We ran WC on an atomically thin sheet of Cl6CrV and found that its maximum spin magnetic moment on a single atom is 2.650 μ_B.
We ran DFT (PBE) on Ge3O8Ti (Immm, #71) and found that its mean atomic volume is 10.0 Å3/atom.
When a P-for-S substitution (P_S) (next to 3 Sb) in NbS4Sb (P-6m2, #187) (1 of 16 replaced) is calculated with r2SCAN+D3(BJ)-ATM+SOC (remark: doubtful: it includes the strain energy of another functional's geometry), the substitution energy is 0.83 eV.
When Hf2TiSnS8 (Pm) is calculated with PBE+D3(BJ), the average interlayer distance d is 5.720 Å.
When GeMgO4Zn (Imma, #74) is calculated with HSE06@PBE, the calculated bandgap energy is 3.70 eV.
We ran DFT (PBEsol) on As2Cr2I2V(001) surface (C2/m, #12) (6.1 Å thick film) and found that its surface energy per unit area is 0.10 J/m2.
We ran DFT (LDA) on AlN3ScY(11-20) surface (P3m1, #156) (4.7 Å thick film) and found that its surface energy per unit area is 2.74 J/m2.
When Al2As7In6Sb (Amm2, #38) is calculated with DFT (PBE), the mean atomic volume is 28.8 Å3/atom.
We ran HSE06@PBE on CuPt-ordered AlInP2(11-20) surface (R3m, #160) (8.1 Å thick film) and found that its calculated Eg^dir is 2.420 eV. As measured, Al0.5In0.5P (alloy, F-43m) has a smallest direct gap of 2.61 eV (film, 6e+17 carriers per cm³, p-type cladding layer in laser structure, photoreflectance).
When O12Sc4Ti2Zr (R-3, #148) is calculated with optB88-vdW (remark: doubtful: it includes the strain energy of another functional's geometry), the excess enthalpy over a mechanical mixture of R-3 Sc4Ti3O12 and R-3 Sc4Zr3O12 is -4.207 meV/atom.
We ran DFT (PBEsol) on C2HfZr (R-3m, #166) and found that its mean atomic volume is 12.5 Å3/atom.
When Fe3Ni2(0001) surface (R-3m, #166) (8.1 Å thick film) is calculated with DFT (PBEsol), the magnetic moment per atom is 1.99 μB/atom.
We ran DFT (PBE) on CdS5Zn4 (I-4m2, #119) and found that its lowest q = 0 optical phonon frequency ν_opt (minus sign if imaginary) is 33.99 cm^-1.
We ran DFT (PBE) on GaIn3P4 (Amm2, #38) and found that its mean atomic volume is 25.2 Å3/atom.
When an atomically thin sheet of Cd3Cl8Zn (C2/m, #12) (2 monolayers) is calculated with PBE+D3(BJ), the average distance from each atom to its closest neighbor is 2.576 Å, the distance between the outermost atomic planes is 8.956 Å and the average interlayer distance d is 5.908 Å.
When a neutral S vacancy in Cd2SSe (P-4m2) (under +3% of biaxial strain in the (001) plane, 32-atom cell, from the pure elements) is calculated with DFT (PBE) (remark: doubtful: it includes the strain energy of another functional's geometry), the ΔEf is 2.33 eV.
We ran DFT (PBEsol) on Fe2Mn (I4/mmm) (remark: doubtful) and found that its cell parameter a is 2.428 Å, its length of lattice vector c is 10.57 Å, its ρ_calc is 8.875 g/cm^3, its average distance from each atom to its closest neighbor is 2.428 Å and its minimum interatomic distance is 2.428 Å.
We ran DFT (PBEsol) on a neutral S vacancy (V_S) in a sheet of S2Ta (supercell size: 36 atoms, chemical potential limit: S-rich) and found that its ΔEf is 2.16 eV.
We ran HSE06@PBE on an atomically thin sheet of BiSbSnTe4 (P21/m, #11) (layer count 1) and found that its calculated bandgap energy is 0.90 eV.
We ran DFT (PBEsol) on BiNaS2(010) surface (Fdd2, #43) (8.7 Å thick film) and found that its ionisation energy is 4.80 eV.
When an As-for-Si substitution (As_Si) in GeSi (R-3m, #166) (1 of 14 replaced) is calculated with PBE+D3(BJ) (remark: doubtful: it includes the strain energy of another functional's geometry), the substitution energy is 0.55 eV.
When AsMnO6P (P312, #149) is calculated with DFT (PBE) (remark: doubtful: it includes the strain energy of another functional's geometry), the excess enthalpy over a mechanical mixture of P-31m MnP2O6 and P-31m MnAs2O6 is 14.34 meV/atom.
We ran HSE06@PBE on the (11-20) surface of InGaZnO4 (R3m) (8.4 Å film) and found that its calculated Eg^dir is 3.052 eV. When bulk InGaZnO4 (R-3m) is measured, the band gap is 3.27 eV (powder, optical gap).
We ran DFT (PBE) on the (110) surface of TiAl4 (C2/m) (9.0 Å film) and found that its average distance from each atom to its closest neighbor is 2.692 Å, its film thickness t from the outermost nuclear positions is 8.089 Å and its minimum interatomic distance is 2.652 Å.
When MoTi(010) surface (Cmmm, #65) (13.8 Å thick film) is calculated with EAM (force field), the surface energy per unit area is 1.76 J/m2.
We ran PET-OMAD-S (machine-learned potential) on LuSc3Au4Sn4 (P-43m) and found that its enthalpy of formation is -0.82 eV per atom.
We ran DFT (PBE) on Au2KLiS2(010) surface (Amm2, #38) (14.7 Å thick film) (remark: doubtful: the cells may differ in a second way, such as a distortion that only some of them made, so their differences needn't come from the stated change) and found that its surface energy per unit area is -0.03 J/m2.
We ran DFT (PBE) on a neutral La vacancy (V_La) in Ge3IrLa (I4mm, #107) (pure-element reservoirs, 25-atom supercell) and found that its ΔEf is 4.02 eV.
We ran DFT (PBEsol) on the (11-20) surface of NiCuAl3 (P-3m1) (6.1 Å film) and found that its vacuum work function is 4.75 eV.
When Al3As2P (Cc, #9) is calculated with HSE06@PBE, the calculated bandgap energy is 2.13 eV.
We ran DFT (PBEsol) on Ge2NbSi2Ti(100) surface (C2, #5) (6.4 Å thick film) and found that its surface energy per unit area is 1.95 J/m2.
We ran DFT (PBE) on a neutral Te-on-Ga antisite defect (Te_Ga) in a sheet of GaTe (biaxial ε∥ = +2.4%, cell size 36 atoms, Te-rich chemical potentials) and found that its ΔEf is 1.43 eV.